First-principles data

Task: estimate the r2SCAN+rVV10 result for Sb2OSe2 (#129) (remark: without spin-orbit coupling).
Answer: theoretical bandgap 0.00 eV

Q: What does HSE give for Hg2Si2Sb3P (#5)?
A: The theoretical bandgap is 0.41 eV.

Task: estimate the HSE result for AlThSbO6 (#163).
Answer: theoretical bandgap 5.94 eV

Q: What does HSE give for delafossite SmCuO2 (remark: 4f levels left out)?
A: The theoretical bandgap is 3.82 eV.

Task: estimate the r²SCAN result for ordered Zr0.25Ti0.75As (#156).
Answer: theoretical bandgap 0.00 eV

Task: estimate the HSE result for wurtzite-derived Zn3MoN4.
Answer: theoretical bandgap 3.29 eV

Q: What does r2SCAN+rVV10 give for Hg2BeTe3 (#44)?
A: The theoretical bandgap is 0.57 eV.

Task: estimate the HSE result for L12 DyAl3 (remark: 4f levels left out).
Answer: theoretical bandgap 0.00 eV

Task: estimate the HSE result for Ca8Mn8HfSi7O32 (#8).
Answer: theoretical bandgap 4.05 eV

Task: estimate the GW (G₀W₀@HSE06) result for BaAl2O(BO3)2 (#155) (start: HSE06).
Answer: theoretical bandgap 8.48 eV
In experiments on it, the optical gap is 6.19 eV.

Task: estimate the r²SCAN result for SiSeS (#14).
Answer: theoretical bandgap 3.24 eV

Task: estimate the HSE result for Nb2As4O15 (#4).
Answer: theoretical bandgap 5.41 eV